NiFe7 [Pmmm] (-2.25% isotropic strain within the (001) plane) was studied in r2SCAN meta-GGA, where its unit-cell parameter a equals 2.787 Å, its cell parameter along the b axis equals 3.955 Å, its c equals 8.213 Å, its ρ_calc equals 8.249 g cm⁻³, its average distance from each atom to its closest neighbor equals 2.419 Å and its minimum first-shell coordination distance d_min of Ni equals 2.419 Å.
Ga2ZnIr2Co2Fe [P4mm] was studied in r2SCAN meta-GGA, where its unit-cell parameter a equals 4.163 Å, its c equals 5.820 Å, its ρ_calc equals 12.56 g cm⁻³ and its average distance from each atom to its closest neighbor equals 2.497 Å.
Within r2SCAN meta-GGA, tongbaite (Cr3C2) (at 3 GPa) is found to have a unit-cell parameter a of 5.423 Å, a cell parameter along the b axis of 2.779 Å, a c of 11.35 Å, a ρ_calc of 6.990 g cm⁻³, an average distance from each atom to its closest neighbor of 1.997 Å and a minimum first-shell coordination distance d_min of Cr of 1.982 Å. In experiments on Cr3C2 (Pnma), a = 5.533, b = 2.829, c = 11.472 Å (diffraction, on the paper's own axes). In experiments on Cr3C2 (orthorhombic, Pnma) at ambient pressure, the density is 6.65 g/cm³.
Within DFT (PBEsol), CoRuCe [Imma] (remark: doubtful) is found to have a unit-cell parameter a of 4.725 Å.
Within r2SCAN meta-GGA, AuNaTe2 [C2/m] (+2% isotropic strain within the (001) plane) is found to have a unit-cell parameter a of 10.26 Å, a cell parameter along the b axis of 4.171 Å, a ρ_calc of 6.105 g cm⁻³, an average distance from each atom to its closest neighbor of 2.846 Å, a minimum first-shell coordination distance d_min of Au of 2.703 Å and a distance from gold to the furthest atom in its first coordination sphere of 2.703 Å.
PtTaSe4 [P2/m] (at 0.5 GPa) was studied in r²SCAN+D3(BJ), where its unit-cell parameter a equals 5.889 Å, its cell parameter along the b axis equals 3.636 Å, its c equals 6.265 Å, its ρ_calc equals 8.565 g cm⁻³, its average distance from each atom to its closest neighbor equals 2.545 Å and its minimum first-shell coordination distance d_min of Ta equals 2.556 Å.
Within r²SCAN+D3(BJ), C12H14N4O6Zn [P-1] (at 2 GPa) is found to have a unit-cell parameter a of 4.889 Å, a cell parameter along the b axis of 6.150 Å, a c of 11.89 Å, a ρ_calc of 2.000 g cm⁻³, an average distance from each atom to its closest neighbor of 1.176 Å and a minimum first-shell coordination distance d_min of Zn of 2.085 Å. As measured, C12H14N4O6Zn (P-1) has b = 6.469, c = 12.343 Å (single crystal, 273 K, single-crystal X-ray diffraction, on the paper's own axes).
Bi2CdS4 [R-3m] was studied in HSE06+D3, where its unit-cell parameter a equals 3.977 Å, its c equals 37.55 Å, its ρ_calc equals 6.380 g cm⁻³ and its average distance from each atom to its closest neighbor equals 2.712 Å.
GaFeLi2F7 [Imma] was studied in PBE+U, where its unit-cell parameter a equals 7.402 Å, its cell parameter along the b axis equals 10.46 Å and its c equals 7.045 Å.
Within r2SCAN meta-GGA, Ni4SiGe3 [Pm] (+1.5% biaxial strain in the (010) plane) is found to have a unit-cell parameter a of 5.367 Å, a cell parameter along the b axis of 3.333 Å, a c of 5.850 Å, a ρ_calc of 7.628 g cm⁻³, an average distance from each atom to its closest neighbor of 2.321 Å and a minimum first-shell coordination distance d_min of Si of 2.268 Å.
AuCu2Sn4 [R-3m] was studied in r2SCAN meta-GGA, where its unit-cell parameter a equals 4.371 Å, its c equals 26.96 Å, its ρ_calc equals 8.921 g cm⁻³ and its average distance from each atom to its closest neighbor equals 2.718 Å.
Within HSE06+D3, C18H10Cl2O2S2 [P-1] (uniaxial strain ∥ [100]: +0.75%) is found to have a unit-cell parameter a of 3.971 Å, a cell parameter along the b axis of 8.841 Å, a c of 11.19 Å, a ρ_calc of 1.673 g cm⁻³, an average distance from each atom to its closest neighbor of 1.264 Å and a minimum first-shell coordination distance d_min of O of 1.224 Å. In the lab, C18H10Cl2O2S2 (P-1) shows a = 3.861, b = 8.825, c = 11.232 Å (single crystal, 130 K, single-crystal X-ray diffraction, on the paper's own axes).
TiPdGe [Pnma] (-1.5% biaxial strain in the (100) plane) was studied in r2SCAN meta-GGA, where its unit-cell parameter a equals 6.500 Å, its cell parameter along the b axis equals 3.787 Å, its c equals 7.441 Å, its ρ_calc equals 8.228 g cm⁻³, its average distance from each atom to its closest neighbor equals 2.503 Å and its minimum first-shell coordination distance d_min of Ge equals 2.430 Å. When TiPdGe (Pnma) is measured, a = 6.371, b = 3.857, c = 7.537 Å (X-ray diffraction, on the paper's own axes).
Zr2CrAg [P4/mmm] was studied in r2SCAN meta-GGA, where its unit-cell parameter a equals 3.223 Å, its c equals 7.146 Å, its ρ_calc equals 7.657 g cm⁻³ and its average distance from each atom to its closest neighbor equals 2.828 Å.
Within DFT (PBEsol), Ni4PtFe3 [C2/m] (-4.5% isotropic strain within the (010) plane) is found to have a unit-cell parameter a of 7.647 Å, a cell parameter along the b axis of 3.760 Å, a c of 6.835 Å, a ρ_calc of 11.29 g cm⁻³, an average distance from each atom to its closest neighbor of 2.367 Å and a minimum first-shell coordination distance d_min of Fe of 2.347 Å.
Within r2SCAN meta-GGA, Zn2Pd5Mg [I4/mmm] is found to have a unit-cell parameter a of 4.116 Å, a c of 13.77 Å, a ρ_calc of 9.782 g cm⁻³ and an average distance from each atom to its closest neighbor of 2.637 Å.
Within r²SCAN+D3(BJ), Ga5In3Se5S3 [P3m1] (-1.5% isotropic strain within the (0001) plane) is found to have a unit-cell parameter a of 3.734 Å, a c of 32.61 Å, a ρ_calc of 4.994 g cm⁻³, an average distance from each atom to its closest neighbor of 2.464 Å, a minimum first-shell coordination distance d_min of In of 2.490 Å and a distance from indium to the furthest atom in its first coordination sphere of 2.783 Å.
SrAs2O6 [P-31m] (at 7.5 GPa) was studied in r2SCAN meta-GGA, where its unit-cell parameter a equals 4.825 Å, its c equals 5.282 Å, its ρ_calc equals 5.199 g cm⁻³, its average distance from each atom to its closest neighbor equals 1.894 Å and its mean bond length between the As site and its 6 nearest neighbours equals 1.824 Å. As measured, SrAs2O6 (PbSb2O6 type, P-31m) at ambient pressure has a = 4.85, c = 5.41 Å.
Ga4TeSe3 [Cm] (+0.8% uniaxial strain along [010]) was studied in r²SCAN+D3(BJ), where its unit-cell parameter a equals 13.24 Å, its cell parameter along the b axis equals 7.728 Å, its c equals 9.226 Å, its ρ_calc equals 5.088 g cm⁻³, its average distance from each atom to its closest neighbor equals 2.467 Å and its minimum first-shell coordination distance d_min of Te equals 2.625 Å.
Within HSE06+D3, Hf3ZrS8 [R-3m] (+1.2% uniaxial strain along [1-100]) is found to have a unit-cell parameter a of 7.320 Å, a c of 18.37 Å, a ρ_calc of 5.197 g cm⁻³, an average distance from each atom to its closest neighbor of 2.535 Å, a minimum first-shell coordination distance d_min of S of 2.532 Å and a distance from sulfur to the furthest atom in its first coordination sphere of 2.565 Å.
Within r2SCAN meta-GGA, PdAu2In [P3m1] is found to have a unit-cell parameter a of 3.106 Å, a c of 8.710 Å, a ρ_calc of 14.04 g cm⁻³, an average distance from each atom to its closest neighbor of 2.783 Å, a minimum first-shell coordination distance d_min of In of 2.731 Å and a distance from indium to the furthest atom in its first coordination sphere of 3.106 Å.
cubic perovskite NiSrO3 was studied in r2SCAN meta-GGA, where its unit-cell parameter a equals 3.803 Å, its ρ_calc equals 5.868 g cm⁻³ and its average distance from each atom to its closest neighbor equals 2.059 Å.
CaRuPtSi2 [I-4m2] was studied in r2SCAN meta-GGA, where its unit-cell parameter a equals 4.100 Å, its c equals 10.05 Å, its ρ_calc equals 7.718 g cm⁻³ and its average distance from each atom to its closest neighbor equals 2.555 Å.
Co3Ni3Ge2Si4 [Pm] was studied in r2SCAN meta-GGA, where its unit-cell parameter a equals 5.640 Å, its cell parameter along the b axis equals 3.225 Å, its c equals 7.732 Å, its ρ_calc equals 7.233 g cm⁻³, its average distance from each atom to its closest neighbor equals 2.313 Å and its angle between the a and c axes of the conventional cell equals 94.80 °.